Calculated properties

## SnPtAlLi (F-43m, cubic)
PBEsol results
K_0: 108 GPa

## zinc-blende SiGe (F-43m)
PET-OMat-S (machine-learned potential) results
K_0: 72 GPa

## zinc-blende CdO
MACE-MPA-0+D3(BJ) (machine-learned potential) results
K_0: 94 GPa
experiment: CdO (Fm-3m): bulk modulus 140 GPa

## Hf2TaC3 (Immm, orthorhombic)
PET-MAD-S 1.6 (machine-learned potential) results
K_0: 235 GPa

## HfSnO4 (Cmmm, orthorhombic)
PBEsol results
K_0: 207 GPa

## zinc-blende GaAs (F-43m)
MACE-MPA-0 (machine-learned potential) results
K_0: 65 GPa
experiment: bulk modulus 75.5 GPa

## TaCrC2 (P4/mmm, tetragonal), on the lattice of VTaC2
PBE results
K_0: 274 GPa

## IrAl (Pm-3m), on the lattice of NiAl
LDA results
K_0: 480 GPa

## GaB3P2Sb2 (R3m, rhombohedral)
SevenNet-l3i5 (machine-learned potential) results
K_0: 97 GPa

## LiBi (P4/mmm)
optB88-vdW results
K_0: 34 GPa

## rock-salt InN (Fm-3m)
CHGNet 0.3.0 (machine-learned potential) results
K_0: 99 GPa
experiment: bulk modulus 163 GPa (rock-salt, high-pressure phase, zero-pressure value, energy-dispersive XRD)

## Mg5ZnO6 (Cmmm)
PBE results
K_0: 155 GPa

## Hg4SSe2Te (Amm2, orthorhombic)
Stillinger-Weber (force field) results
K_0: 52 GPa

## Ga3PAsSb (P3m1, trigonal)
MACE-MPA-0 (machine-learned potential) results
K_0: 58 GPa

## Mg7SSe6 (Imm2, orthorhombic)
MACE-MPA-0 (machine-learned potential) results
K_0: 50 GPa

## La (Im-3m, cubic)
CHGNet 0.3.0 (machine-learned potential) results
remark: doubtful: the cell is unstable against strain in DFT
K_0: 17 GPa
experiment: La (4-layer polytype, P63/mmc): bulk modulus 27.9 GPa (CRC handbook value)

## face-centered cubic Ni
PBE+rVV10L results
K_0: 206 GPa
experiment: bulk modulus 186 GPa (300 K)

## Cd8S3Se5 (C2/m)
PET-MAD-S 1.6 (machine-learned potential) results
K_0: 70 GPa

## AgCuRu (I4mm, tetragonal)
PET-OMAD-S (machine-learned potential) results
K_0: 180 GPa

## Al4TeSe2S (P3m1, trigonal)
PBE+D3(BJ) results
K_0: 30 GPa

## Zr2HfBa3O9 (P4/mmm, tetragonal)
MACE-MPA-0 (machine-learned potential) results
K_0: 153 GPa

## Al4P2AsSb (P-42m, tetragonal)
LDA results
K_0: 75 GPa

## WMg6SO12 (R-3, rhombohedral)
PBEsol results
K_0: 150 GPa

## rutile TiO2 (P42/mnm)
PBE results
K_0: 207 GPa
experiment: bulk modulus 216 GPa (rutile)

## Sb3Al4P4As3 (R3m, rhombohedral)
MACE-MPA-0 (machine-learned potential) results
K_0: 43 GPa

## TiNbSi2 (P4/mmm)
r2SCAN results
K_0: 137 GPa

## FeCo (Cmmm, orthorhombic)
EAM (force field) results
K_0: 188 GPa
experiment: FeCo (Pm-3m): bulk modulus 188 GPa (300 K)

## Sb3GaPAs3 (Pmm2, orthorhombic)
LDA results
K_0: 54 GPa

## ScN (Fm-3m), on the lattice of TiN
LDA results
K_0: 446 GPa
experiment: ScN (Fm-3m): bulk modulus 221 GPa (powder, synchrotron XRD in a diamond anvil cell to 53.9 GPa)

## AlZn3Na (P6/mmm, hexagonal)
PET-MAD-S 1.6 (machine-learned potential) results
K_0: 57 GPa

## HgCd4Se5 (Imm2, orthorhombic)
PBEsol results
K_0: 52 GPa

## WO3 (P4/nmm)
PBE results
K_0: 156 GPa
experiment: WO3 (P21/c): bulk modulus 27 GPa